Mg3Cd3Zn6Se8S4 (No. 8) by PBEsol -> formation energy -0.8 eV/atom
CuZnCdScS4 (No. 82) by PET-OMat-S+D3(BJ) (machine-learned potential) -> formation energy -1.0 eV/atom
SrHfZn3CdSb4 (No. 6) by LAK (remark: doubtful: it includes the strain energy of another functional's geometry) -> formation energy -0.2 eV/atom
ordered ZnS0.5Se0.5 (No. 186) by SevenNet-0 (machine-learned potential) -> formation energy -0.8 eV/atom
stage-2 LiC12 by PBE+D3(BJ) -> formation energy -0.1 eV/atom
Ga2AsBr (Pmn21) by rev-vdW-DF2 -> formation energy -0.3 eV/atom
ordered Sn0.25Si0.25Ge0.5 (No. 122) by r2SCAN -> formation energy 0.0 eV/atom
BaFeNiAl9 (P-6m2) by PBE (remark: doubtful: it includes the strain energy of another functional's geometry) -> formation energy -0.4 eV/atom
Zr3TiCo4Sb4 (No. 215) by LAK (remark: doubtful: it includes the strain energy of another functional's geometry) -> formation energy -0.5 eV/atom
LiTaO3 (No. 12) by LDA -> formation energy -3.0 eV/atom [measured: LiTaO3 (rhombohedral, R3c): formation enthalpy = -1416 kJ/mol, or -2.935 eV/atom (powder, 298 K, oxide melt solution calorimetry with thermochemical cycle)]
Ta3Ti5Si8 (No. 25) by r2SCAN (remark: doubtful: it includes the strain energy of another functional's geometry) -> formation energy -0.4 eV/atom
BaSr2Ca15 (C2/m) by r²SCAN+SOC (remark: doubtful: it includes the strain energy of another functional's geometry) -> formation energy 0.0 eV/atom